With PBEsol+D3(BJ), we obtain for K3OI (Pm-3m) a volume of 27.3 Å³ per atom. When it is measured, the volume is 29.49 Å³/atom (diffraction).
Calculations on CaMg2SbAs (P3m1) (1 + 1 superlattice) with LDA yield a volume of 24.8 Å³ per atom.